## Na6CaPdSc2O8 in P-1
r2SCAN+rVV10 results
magnetization M: 0.0 μ_B/atom

## gallium monosulfide (GaS) in Pnma
r2SCAN results
modulus of rigidity (G): 23 GPa
tensile modulus: 53 GPa

## cesium silver cadmium telluride (CsAgCdTe2) in Pnma, (101) surface plane
r2SCAN+rVV10 results
surface energy: 0.4 J m⁻²

## lead tin selenide (PbSnSe2) in P21/c, (010) surface plane
r2SCAN+rVV10 results
E_vac − E_VBM: 4.6 eV

## bismuth zinc oxide (BiZnO3) in R3
r2SCAN results
E_f: -1.2 eV/atom

## BaSr7Ti8O24 in Pm-3m
r2SCANh, of the electrons alone, at long wavelengths results
double refraction: 0.000
index of refraction (n): 2.298

## SmCuO2 in R-3m
r2SCAN+U results
average volume per atom: 17 Å³ per atom
expt.: volume = 16.51 Å³/atom (diffraction)

## HgGa2Si6Se2 in R-3m
HSEsol results
calculated energy band gap: 1.4 eV

## potassium aluminum titanium oxide (KAlTi7O16) in Pm, (001) surface plane
r2SCAN results
surface energy: 0.2 J m⁻²

## titanium beryllium germanide (Ti3Be2Ge2) in Immm
r2SCAN results
magnetization M: 0.0 μ_B/atom

## copper zinc oxide (CuZnO2) in P-4m2
r2SCAN+U results
E_f: -1.1 eV/atom

## La-Bi compound LaBi2 in C2/m
r2SCAN+rVV10 results
modulus of rigidity (G): 26 GPa
tensile modulus: 68 GPa

## calcium manganese oxide (CaMn4O5) in I4/m
r2SCAN+U results
magnetization M: 0.0 μ_B/atom

## bismuth magnesium titanate (Bi2MgTiO6) in R3
HSEsol results
E_f: -2.2 eV/atom

## ErOI in P4/nmm, temperature: 300
Boltzmann equation in r2SCAN+rVV10 results
orientation-averaged phonon thermal conductivity at room temperature from r²SCAN Boltzmann transport calculations: 6.27 W/m·K
minimum over directions of the lattice thermal conductivity κ_l at room temperature from r2SCAN Boltzmann transport: 0.67 W/m·K
κ_L,max/κ_L,min (r2SCAN+vdW, 300 K): 13.4
mean phonon Γ/ω (r2SCAN+vdW, 300 K): 1.6 %
proportion of κ_L due to wave-like phonon tunnelling at room temperature (Boltzmann equation, r2SCAN): 2.00 %

## nickel platinum rhodium oxide (NiPtRh2O6) in R3, temperature: 300
r2SCAN+U results
remark: without scattering by spins
lattice thermal conductivity along the most conductive direction at room temperature (BTE, r2SCAN+U): 37.56 W/m·K
directionally averaged isotopically pure lattice thermal conductivity κ_lat at room temperature from the Boltzmann transport equation with r²SCAN+U: 37.53 W/m·K
BTE-calculated LTC along the a axis at room temperature using r2SCAN+U: 37.56 W/m·K
lattice thermal conductivity along the b axis at room temperature (BTE, r2SCAN+U): 37.56 W/m·K
phonon thermal conductivity in the c direction at room temperature from the BTE with r2SCAN+U force constants: 36.12 W/m·K

## titanium beryllium boride (Ti5Be2B8) in Cmmm
r2SCAN results
r2SCAN square-wire resistivity ρ (w = 8 nm, T = 300 K, any SOC correction included): 21.3 uOhm cm
electron Drude lifetime τ_D at room temperature from r2SCAN, with spin–orbit correction if any: 24.5 fs
Ziman resistivity ρ_e-ph at T = 77 K (r²SCAN plus SOC correction, if any): 0.38 uOhm cm
r²SCAN intraband plasma frequency with spin-orbit coupling correction, if any: 4.16 eV
phonon-limited TCR at room temperature: 0.531 % per K
ratio of worst-direction to best-direction resistivity in r2SCAN, after any SOC correction: 1.42

## BiAsSe2(10-11) surface in R-3m
PBEsol results
remark: perhaps lowered by a distortion
surface energy: 0.1 J m⁻²

## nickel copper silicide (NiCuSi4) in P4/mmm
PBEsol results
crystallographic density D_x: 4.68 g/cm3
energy above the lowest-energy combination of other phases: 101 meV/atom
N(E_F): 0.36 per eV per atom

## potassium thallium scandium telluride (KTlSc3Te6) in C2
PBEsol results
crystallographic density D_x: 5.36 g/cm3
energy above the lowest-energy combination of other phases: 24 meV/atom
N(E_F): 0.21 per eV per atom

## Mn3Fe4Co8Zn in Pm-3m
r2SCAN results
modulus of rigidity (G): 109 GPa
tensile modulus: 273 GPa

## scandium tin selenide (ScSnSe3) in P-31m, start: r²SCAN, carriers: holes
G0W0@r2SCAN, with spin-orbit coupling where it matters, averaged at 300 K, over all directions results
average effective mass of holes in one-shot GW: 1.20 m_0

## W-Co-Ga compound WCo6Ga in Fm-3m
Meep, on r2SCAN results
dense-line contrast of the mask: 93.8 %
mask-induced best-focus difference between two pitches: 8.6 nm

## B6C in R-3m
r2SCAN results
E_f: 0.0 eV/atom

## CaV4O11 in C2/m
DD-r2SCANH results
calculated energy band gap: 4.9 eV

## Pr4W8Si8C3 in P4/mmm
r2SCAN, with independent particles results
365 nm k value of the film: 2.44
365 nm refractive index (RI) of the film: 3.28

## SbS2 in P21/c
derived from perturbation theory for the dielectric response (r2SCAN) results
maximum principal refractive index n_max: 3.37
average Born effective charge of Sb: 3.90 e

## hafnium titanium oxide (Hf3TiO8) in P-1, (-112) surface plane
r2SCAN results
E_vac − E_VBM: 7.1 eV

## cobalt aluminum silicide (Co6Al5Si) in Cmmm
r2SCAN results
1/α at 30.4 nm (TDDFT): 25.4 nm
1/α at 58.4 nm (TDDFT): 10.5 nm
TDDFT reflectance at 30.4 nm: 0.54 %
TDDFT reflectance at 58.4 nm: 18.1 %

## Ti2TcFe in Fm-3m
r2SCAN results
E_f: -0.4 eV/atom

## zircon-type scandium orthophosphate
r2SCAN results
average volume per atom: 10 Å³ per atom
expt.: volume = 10.50 Å³/atom (diffraction)

## barium manganese oxide (Ba3Mn7O10) in Pmmm
r2SCAN+U results
maximum local moment m_max: 4.22 μB
μ_0M_s: 0.00 T
lowest energy among non-FM spin configurations, referenced to FM: -81 meV per magnetic atom